Calculated properties

[SevenNet-0+D3(BJ) (machine-learned potential)] CsCdCO3H (space group P-6m2) (remark: doubtful: it relaxed to a cell whose proportions differ from the given one's by over 8%; without LO-TO splitting): highest-frequency Γ mode without LO–TO splitting = 1394 cm^-1
[mBEEF] Hf4Fe3Rh (space group Pmmm): average DOS within approximately ±0.2 eV of the Fermi level = 0.548 states/eV per atom, spin polarization ratio near the Fermi energy = 49.67 %, largest on-site spin moment = 1.026 μ_B
[MACE-MPA-0 (machine-learned potential)] AlPdMg2 (space group P4/mmm), -2.4% uniaxial strain along [100]: volume per atom = 17.2 Å³ per atom
[HSE06] Sn2AgAuPd (space group P3m1): lowest optical-branch frequency at the BZ center (negative for an imaginary mode) = 43.13 cm^-1
[RPA@r²SCAN] MoCu (space group R-3m): energy per atom referenced to the Pmma structure = 103.3 meV/atom
[PBEsol] chalcopyrite GaAgS2: volume per atom = 20.9 Å³ per atom [experiment: volume = 21.15 Å³/atom (diffraction)]
[PBEsol] Ni4In (space group Immm), spins ferromagnetic: total magnetic moment per atom = 0.23 μ_B/atom
[HSE06] Ti2SiN (space group R-3m), on the lattice of Ti2GeN: average DOS within approximately ±0.2 eV of the Fermi level = 0.532 states/eV per atom, average vF = 4.939 10⁵ m/s
[r2SCAN] Ag3Pd5 (space group C2/m), C2/m order with 46% unlike pairs: crystallographic density Dx = 11.30 g cm⁻³, mean nearest-neighbour distance = 2.783 Å, unit-cell edge length a = 19.05 Å, b-axis length = 2.792 Å, c lattice constant = 4.883 Å, β (conventional cell) = 104.4 °
[HSE06] HgSe (space group P3221), +2.4% uniaxial strain along [1-100]: computed bandgap energy = 2.10 eV [experiment: unstrained HgSe (F-43m): band gap = 0.0 eV (zero-gap material)]
[SevenNet-0 (machine-learned potential)] BaSb3 (space group P21/c): bulk modulus B0 = 24 GPa
[LDA] Cu2CaO3 (space group Cmmm): average DOS within approximately ±0.2 eV of the Fermi level = 0.320 states/eV per atom
[r2SCAN] Ni7V2 (space group C2/m): reflectance (589 nm) = 67.56 %, index of refraction n for 589 nm light = 3.304, k at 589 nm = 4.713, index of refraction n for 193 nm light = 1.134, k at 193 nm = 1.882
[LAK] Pb2CdZnSe4 (space group Pm): computed Eg^dir = 2.116 eV
[PBEsol] ZrY3As4 (space group Cmmm): bulk modulus B0 = 94 GPa
[HSE06] Ni2CuSn (space group Fm-3m), +3% uniaxial strain along [110], other dimensions held: computed bandgap energy = 0.00 eV
[r2SCAN] B1 InN: volume per atom = 12.6 Å³ per atom [experiment: InN (P63mc): volume = 15.39 Å³/atom (diffraction)]
[WC] AgBa2B2O6 (space group C2/m): average DOS within approximately ±0.4 eV of the Fermi level = 0.117 states/eV per atom
[r2SCAN] CaRb2Br2I2 (space group I4/mmm), on the lattice of Rb2CaCl2I2: bulk modulus B0 = 24 GPa
[HSE06+D3] C26H16O2 (space group P21/c), at 1 GPa: unit-cell edge length a = 17.34 Å, b-axis length = 7.198 Å, c lattice constant = 6.536 Å, crystallographic density Dx = 1.486 g cm⁻³, mean nearest-neighbour distance = 1.162 Å, minimum distance from H to its nearest neighbors = 1.076 Å [experiment: C26H16O2 (P21/c): a = 17.914, b = 7.661, c = 6.658 Å (single crystal, 296 K, single-crystal X-ray diffraction, on the paper's own axes)]
[rev-vdW-DF2] MoHfPtS6 (space group P3m1): average DOS within approximately ±0.2 eV of the Fermi level = 0.189 states/eV per atom
[LC-ωPBE] BiInAg2I6 (space group R3), on the lattice of K2InBiI6: computed bandgap energy = 7.16 eV
[rev-vdW-DF2] Zr3SSe3Te2 (space group Cm): crystallographic density Dx = 5.542 g cm⁻³, mean nearest-neighbour distance = 2.688 Å, unit-cell edge length a = 14.28 Å, b-axis length = 3.794 Å, c lattice constant = 9.231 Å, β (conventional cell) = 107.0 °
[r2SCAN] CoTa2 (space group I4/mcm), +2% biaxial strain in the (110) plane: energy relative to the unstrained structure = 10.86 meV/atom, average in-plane normal stress (+ tensile, − compressive) = 5.301 GPa